1. PbSn<sub>3</sub>O<sub>4</sub> [Pmm2]: HSE06 computed energy gap 0.75 eV
2. KInS2 [I-42d], (110) surface, 10.1 Å film: HSE06@PBE computed energy gap 3.22 eV
3. Zr<sub>3</sub>SiGe<sub>2</sub>N<sub>8</sub> [C2]: PBE0@PBE computed energy gap 3.51 eV
4. KNi2Se2 [I4/mmm]: BLYP computed energy gap 0.00 eV; vs observed: band gap 0 eV (a metal, no gap)
5. HfMo2Si6 [C222], (001) surface, 13.0 Å film: GGA-PBEsol computed energy gap 0.00 eV
6. HfZrTi<sub>2</sub>O<sub>8</sub> [P1]: HSE03 computed energy gap 3.83 eV
7. chalcopyrite MgSnAs<sub>2</sub>, (110) face, film thickness 4.3 Å: PBE+D3 computed energy gap 1.31 eV
8. Sr2Pb2BiAs2Cl3 [Cm]: HSE06 (remark: doubtful: the step to a band edge, which was taken from another method's bands, may not hold here) computed energy gap 0.44 eV
9. Sn3Ge3P5N3 [P-6]: GGA-PBE computed energy gap 0.00 eV
10. MgHg<sub>2</sub>Te<sub>3</sub> [I-4m2], (100) face, film thickness 6.9 Å: PBE+D3 computed energy gap 1.34 eV
11. Ta, (001)-oriented film, around 10 angstroms thick, outermost tantalum swapped out for tungsten: optB86b-vdW computed energy gap 0.00 eV
12. In<sub>2</sub>AlGaS<sub>6</sub> [R3]: GW (G0W0@PBE) computed energy gap 1.77 eV
13. HfTi3AuZn [Cm]: WC computed energy gap 0.00 eV
14. AgCuF<sub>4</sub> [P2<sub>1</sub>/c], (001) face, film thickness 8.6 Å: GGA-PBE computed energy gap 0.00 eV
15. Cs<sub>3</sub>CuO [P6<sub>3</sub>/mmc]: HSE06 computed energy gap 2.43 eV
16. YbTe [Fm-3m]: r²SCAN+D4 (remark: 4f levels left out) computed energy gap 1.73 eV; vs observed: band gap 2.0 eV
17. SiS<sub>2</sub> [P2<sub>1</sub>/c], ultrathin sheet, 2L: PBE+D3(BJ) computed energy gap 3.19 eV
18. Mg3Lu [Pm-3m], (111) surface, 7.8 Å film: LDA computed energy gap 0.00 eV
19. NbWSe<sub>3</sub>S [Cm]: LDA computed energy gap 0.00 eV
20. NaLiTaNbO<sub>6</sub> [R3]: GW (G0W0@PBE) computed energy gap 4.70 eV
21. Sr, (10-10)-oriented film, around 11 angstroms thick, outermost strontium swapped out for magnesium: HSE06 computed energy gap 0.00 eV
22. ZnAl<sub>2</sub>O<sub>4</sub> spinel: HSE06 computed energy gap 5.94 eV
23. marcasite-type RuSb<sub>2</sub>, (010) face, film thickness 6.7 Å: HSEsol (remark: doubtful: the step to a band edge, which was taken from another method's bands, may not hold here) computed energy gap 0.26 eV; vs observed: bulk RuSb2 (Pnnm): band gap 0.3 eV (powder, 300 K, thermal activation of conductivity)
24. In3PAsSb [P3m1], (11-20) surface, 6.5 Å film: GGA-PBE computed energy gap 0.42 eV
25. Si<sub>2</sub>CGe [R3m], (11-20) face, film thickness 8.4 Å: RPBE computed energy gap 0.00 eV
26. HfTi<sub>3</sub>O<sub>8</sub> [C222]: GGA-PBE computed energy gap 2.23 eV
27. SrCaMg<sub>2</sub>O<sub>8</sub> [P-1]: HSE06@PBE computed energy gap 5.34 eV
28. Sc4AlInN6 [Cm]: GGA-PBEsol computed energy gap 0.74 eV
29. YGa2AlN4 [Pm]: HSE06 computed energy gap 2.60 eV
30. Pb<sub>4</sub>SnTe<sub>5</sub> [R-3m]: HSE06 computed energy gap 0.98 eV; vs observed: Pb0.8Sn0.2Te (alloy, Fm-3m): band gap 0.21 eV (300 K, p-type, near-surface region, from extrapolation of capacitance curve, electrolyte capacitance-voltage)
31. Cd<sub>3</sub>In<sub>2</sub>GeO<sub>8</sub> [Cm]: HSE06@PBE computed energy gap 1.79 eV
32. NiCu<sub>4</sub> [C2/m], (100) face, film thickness 3.6 Å: r²SCAN computed energy gap 0.00 eV; vs observed: bulk Cu0.8Ni0.2 (alloy): band gap 0 eV (metallic, no gap)